Calculated properties

Calculations on Na3SeO4H [P-43m] with r2SCAN+D4 (remark: without LO-TO splitting) yield an ω_max(Γ) of 857 cm^-1.
Calculations on In2Ga2As3Sb [P3m1] (+1.6% uniaxial strain along [1-100], other dimensions held) with GFN1-xTB (tight binding) (remark: without LO-TO splitting) yield an ω_max(Γ) of 241 cm^-1.
With r2SCAN+D3(BJ)-ATM, we obtain for TlCaO6I [P312] (remark: without LO-TO splitting) an ω_max(Γ) of 696 cm^-1.
With N12, we obtain for PdSrCl6 [R-3] (remark: without LO-TO splitting) an ω_max(Γ) of 319 cm^-1.
With r2SCAN+D3(BJ), we obtain for C5P4 [R3c] (at 1.5 GPa) (remark: without LO-TO splitting) an ω_max(Γ) of 1558 cm^-1.
Calculations on zirconium trisulphide [P21/m] (-3% axial strain in the [010] direction) with r2SCAN+D3(BJ) (remark: without LO-TO splitting) yield an ω_max(Γ) of 540 cm^-1. Experimentally, unstrained ZrS3 (ZrSe3 type, P21/m) has a highest zone-centre phonon of 530 cm⁻¹ (Ag mode, S-S pair stretch, Raman).
Calculations on W3Cr [Cmmm] with GGA-PBEsol (remark: without LO-TO splitting) yield an ω_max(Γ) of 295 cm^-1.
Calculations on Sn4Cu2Ni [C2/m] ([001] axis strained by +2%, remaining dimensions unchanged) with r²SCAN (remark: without LO-TO splitting) yield an ω_max(Γ) of 220 cm^-1.
Calculations on KNbO3 [Amm2] (+0.8% biaxial strain in the (010) plane) with r²SCAN (remark: without LO-TO splitting) yield an ω_max(Γ) of 607 cm^-1. Experimentally, unstrained KNbO3 (orthorhombic perovskite, Amm2) has a highest zone-centre phonon of 602 cm⁻¹ (ceramic, 300 K, Raman scattering).
With HSE, we obtain for CdZn2SeTe2 [P2] (-1.2% uniaxial strain along [010]) (remark: without LO-TO splitting) an ω_max(Γ) of 198 cm^-1.
With r²SCAN, we obtain for InK4I3Br2 [C2/m] (+2% axial strain in the [010] direction) (remark: without LO-TO splitting) an ω_max(Γ) of 125 cm^-1.
Calculations on tricalcium dinitride [P-3m1] (ε_biax = -2.4% in the (10-10) plane) with r²SCAN (remark: without LO-TO splitting) yield an ω_max(Γ) of 429 cm^-1.
Calculations on TaCoRh [C2/m] (-0.5% biaxial strain in the (001) plane) with PET-OMat-S (machine-learned potential) (remark: without LO-TO splitting) yield an ω_max(Γ) of 243 cm^-1.
With HISS, we obtain for zinc aluminum selenide [I-42m] (ε_biax = +2% in the (110) plane) (remark: without LO-TO splitting) an ω_max(Γ) of 416 cm^-1.
With PET-OMAD-S (machine-learned potential), we obtain for VGeP [I4mm] (remark: without LO-TO splitting) an ω_max(Γ) of 322 cm^-1.
Calculations on V2MgBr6 [C2/m] (in the MgV2Cl6 lattice) with rVV10 (remark: without LO-TO splitting) yield an ω_max(Γ) of 307 cm^-1.
Calculations on ScInSe2 [P63/mmc] (on the lattice of ScInS2) with r²SCAN (remark: without LO-TO splitting) yield an ω_max(Γ) of 324 cm^-1.
Calculations on Pt4WHf [Pmmm] with PET-OMat-S (machine-learned potential) (remark: without LO-TO splitting) yield an ω_max(Γ) of 175 cm^-1.
With N12-SX, we obtain for IrCa2H5 [I4mm] (in the Sr2IrH5 lattice) (remark: without LO-TO splitting) an ω_max(Γ) of 2020 cm^-1.
With GGA-PBEsol, we obtain for TiLuN2 [R-3m] (remark: without LO-TO splitting) an ω_max(Γ) of 609 cm^-1.
Calculations on Sc2LaNSe2 [P-3m1] with r²SCAN (remark: without LO-TO splitting) yield an ω_max(Γ) of 393 cm^-1.
With PET-OMat-S (machine-learned potential), we obtain for Ni4CoZr [F-43m] (at 2.5 GPa) (remark: without LO-TO splitting) an ω_max(Γ) of 403 cm^-1.
With rVV10, we obtain for V3S2 [I4/mmm] (remark: without LO-TO splitting) an ω_max(Γ) of 392 cm^-1.
With N12, we obtain for CuPtPd2 [P4/mmm] (in the Pd2PtAu lattice) (remark: without LO-TO splitting) an ω_max(Γ) of 174 cm^-1.